Calculated properties

We ran PBE+D3(BJ) on a neutral vacancy on the O sublattice in rocksalt zinc oxide in Fm-3m (periodic cell with 32 atoms) and found that its mean outward relaxation of the nearest neighbours around the defect is -0.075 angstrom and its greatest distance moved by any host atom is 0.075 angstrom. We ran DFT-LDA on a neutral In vacancy (site 1 of 2) in In2Ga3AlAs6 in Pm (24-atom cell, from the pure elements) (remark: doubtful: it includes the strain energy of another functional's geometry) and found that its ΔE_f is 3.3 eV. When a neutral Sr-on-Ba antisite in SrBaH4 in P4/mmm (24-atom cell, from the pure elements) is calculated with DFT (PBE), the ΔE_f is -0.1 eV. We ran AM05 on Ge substituting for Sb (next to 2 Ga and 2 In) in InGa2AlSb4 in Pmm2 (12.5% Ge) and found that its calculated energy of the lowest unoccupied state relative to the highest occupied state is 0.000 eV. We ran PBE+D3(BJ) on a two-dimensional structure of GaInSSe in P-3m1 (number of layers: 1) and found that its cleavage energy is 0.3 J m⁻². When the (11-20) surface of Sn2GeSeTe2 in P3m1 (6.4 Å film) is calculated with optB86b-vdW, the E_vac − E_CBM is 4.3 eV. We ran DFT (PBEsol) on the anti-K2NiF4-type Bi2Ca4O(100) surface (t_film = 4.7 Å) and found that its IP is 3.3 eV. We ran DFT (PBEsol) on perovskite magnesium metagermanate (remark: without LO-TO splitting) and found that its maximum zone-center phonon frequency (no LO-TO splitting) is 728 cm⁻¹. As measured, MgGeO3 (R-3) has a highest zone-centre phonon of 722 cm⁻¹ (powder, Raman and infrared spectroscopy).